Simulation summary

Compound & Space group & Case & lab value & Functional & Remark & Result \\
\hline
C8H6Se2 & P21/c & at 3 GPa & - & HSE06+D3 & - & average volume per atom 11 Å³ per atom \\
C3H5F5NNb & Pna21 & - & - & optB88-vdW & doubtful: it includes the strain energy of another functional's geometry & ΔE$_f$ -1.4 eV/atom \\
AgAu & R$\bar{3}$m & - & Ag0.5Au0.5 (alloy, Fm-3m): formation enthalpy = -0.95 kcal/mol, or -0.0412 eV/atom (solid solution) & RPA@r²SCAN & doubtful: it includes the strain energy of another functional's geometry & ΔE$_f$ 0.0 eV/atom \\
B20 manganese monosilicide & - & (110)-plane biaxial strain: -1% & - & PBEsol+DMFT & - & largest paramagnetic-state d-shell local moment at long times 0.635 Bohr magnetons; highest instantaneous on-site magnetic moment of the d electrons 1.943 Bohr magnetons; quasiparticle mass renormalization 1.776 \\
Cu$_3$Pt$_3$Rh$_2$ & C222 & - & - & r2SCAN meta-GGA & - & ΔE$_f$ 0.0 eV/atom \\
C11H13ClN2O & P-1 & +1% uniaxial strain along [100] & C11H13ClN2O (P-1): a = 7.348, b = 8.642, c = 9.832 Å (single crystal, 296 K, single-crystal X-ray diffraction, on the paper's own axes) & HSE06+D3 & - & lattice parameter a 7.262 angstrom; b 8.557 angstrom; lattice parameter c 9.757 angstrom; calculated density 1.382 g cm⁻³; mean distance to the closest neighbouring atom 1.155 angstrom; shortest O–neighbor distance in the first coordination shell 1.004 angstrom \\
B$_2$BaBe$_2$CdF$_2$O$_6$ & P$\bar{3}$ & - & - & HSE06 hybrid DFT & - & average volume per atom 11 Å³ per atom \\
AsFe$_4$La$_2$N$_2$P & Amm2 & nonmagnetic calculation & - & HSE06 hybrid DFT & - & average volume per atom 14 Å³ per atom \\